DFT results

sodium hydrogen sulfide (I4/m), ε$_{biax}$ = -2.4% in the (001) plane by LDA => volume 14.9 Å³/atom
TiWNbC$_3$ (Amm2) by PBEsol => calculated band gap 0.00 eV
Au$_4$SnSiBi$_4$ (Pm), ε$_{biax}$ = -0.75% in the (001) plane by PET-MAD-S 1.6 (machine-learned potential) => lowest optical phonon at the zone centre (negative if imaginary) 15.66 cm⁻¹
ordered Ge$_{0.3}$Si$_{0.7}$ (Imm2), constrained to the Sn$_3$Si$_7$ lattice by PET-MAD-S 1.6 (machine-learned potential) => lowest optical phonon at the zone centre (negative if imaginary) 81.64 cm⁻¹
MoTa$_3$Si$_2$ (Cmmm) by LDA (remark: doubtful: it includes the strain energy of another functional's geometry) => formation energy -0.25 eV/atom
Se$_4$I$_4$BrCl$_3$ (P1) by HSE06+D3(BJ) (remark: doubtful) => mean electron effective mass 0.87 m_e
Ga$_5$InBSb$_7$ (R3m) by SG4 => calculated band gap 0.00 eV
PtBa$_3$O$_4$ (I4/mmm) by r2SCAN => lattice constant a 6.400 Å, lattice constant c 7.114 Å, density 7.650 g/cm³, mean distance to the nearest neighbour 2.309 Å, shortest distance from Pt to its first shell of neighbours 2.043 Å, longest distance from Pt to its first shell of neighbours 2.043 Å
TiSiC$_2$ (R3m) by rSCAN => volume 11.7 Å³/atom
RbH (P63/mmc) by PBEsol => calculated band gap 2.58 eV; vs experimental value: RbH (Fm-3m): optical gap 4.91 eV (at an unstated temperature, by optical transmission)
MgRb$_2$I$_4$ (I4/mmm), constrained to the Cs$_2$MgI$_4$ lattice by LAK => calculated smallest direct gap 3.359 eV
ordered Mg$_{0.25}$Cd$_{0.75}$Te (Pmm2), +3.6% shear, axes [001] and [010] by HISS => lowest optical phonon at the zone centre (negative if imaginary) 36.68 cm⁻¹
ScLiK$_2$Br$_6$ (I4/m) by r2SCAN+D3(BJ)-ATM (remark: doubtful) => mean electron effective mass 2.87 m_e
aluminum monoxycarbide (P$\bar{4}$m2) by PET-OMat-S (machine-learned potential) => lowest optical phonon at the zone centre (negative if imaginary) 299.9 cm⁻¹, mean lattice thermal conductivity at 300 K 45.91 W/(m K), lattice thermal conductivity across the c axis at 300 K 51.83 W/(m K), lattice thermal conductivity along the c axis at 300 K 34.05 W/(m K), mean lattice thermal conductivity at 300 K with a single isotope of each element 45.99 W/(m K)
K2Cd2SPo2 (C2/m) by HSE06 => calculated band gap 1.53 eV
Nb$_3$Sb (Pm$\bar{3}$n) by r2SCAN => Poisson's ratio (Hill average) 0.290, longitudinal speed of sound in a polycrystal 5.760 km/s, transverse speed of sound in a polycrystal 3.132 km/s, elastic Debye temperature 394.1 K; vs experimental value: Debye temperature 345 K (by calorimetry)